DFT results

formula & symmetry & case & functional & mean atomic volume [A^3/atom] & lab value \\
\hline
BiSe$_{3}$Tl$_{3}$ & R3m & - & r2SCAN & 32 & - \\
STeW & Cm & -1.6% uniaxial strain along [100] & PET-OMAD-S+D3(BJ) (machine-learned potential) & 20 & - \\
NiS$_{5}$Ta$_{2}$ & Cmcm & +1% biaxial strain in the (010) plane & PET-OMAD-S+D3(BJ) (machine-learned potential) & 18 & - \\
Co2CrGa & Fm-3m & - & PBEsol & 11 & volume = 12.23 Å³/atom (diffraction) \\
AlN & F-43m & +1% biaxial strain in the (111) plane & PBE+D3(BJ)-ATM & 11 & unstrained AlN (P63mc): volume = 10.43 Å³/atom (diffraction) \\
stishovite (O$_{2}$Si) & P4$_{2}$/mnm & -3% uniaxial strain along [100] & non-SCC DFTB (tight binding) & 7 & unstrained O2Si (P42/mnm): volume = 7.75 Å³/atom (diffraction) \\
Al$_{7}$As$_{2}$P$_{3}$Sb$_{2}$ & R3m & -1.5% biaxial strain in the (0001) plane & r2SCAN & 23 & - \\
AsIn$_{7}$P$_{6}$ & Imm2 & -1.5% uniaxial strain along [001] & PBE & 27 & - \\
CeIr$_{5}$ & P6/mmm & - & PBEsol & 17 & volume = 17.43 Å³/atom (diffraction) \\
GePb$_{3}$ & P-4m2 & - & PET-MAD-S 1.6 (machine-learned potential) & 37 & - \\
Al2PAs & R3m & - & GFN1-xTB (tight binding) & 21 & - \\
MnFePd6 & P4/mmm & - & PBEsol & 14 & - \\